r²SCAN predicts that B2 SmCd (remark: 4f moments left out) has a largest atomic moment of 0.21 μB, a magnetisation of 0.11 T, a size of the spin polarisation at Fermi level of 33 % and a lead of parallel spins over the best other order of 15 meV per magnetic atom. In the lab, it shows a saturation moment per atom of 0.025 μB (polycrystal, 77 K, magnetization).
HSE06 gives CaLaCoNbO₆ (Pc) a largest atomic moment of 2.63 μB, a magnetisation of 0.00 T and a lead of parallel spins over the best other order of -5 meV per magnetic atom.
r²SCAN predicts that HfFeSb (Pnma) has a largest atomic moment of 2.05 μB, a magnetisation of 0.00 T, a size of the spin polarisation at Fermi level of 0.00 % and a lead of parallel spins over the best other order of -81 meV per magnetic atom.
r²SCAN predicts that Y₆In₃O (Cmc2₁) has a largest atomic moment of 0.19 μB, a magnetisation of 0.00 T, a size of the spin polarisation at Fermi level of 0.00 % and a lead of parallel spins over the best other order of -5 meV per magnetic atom.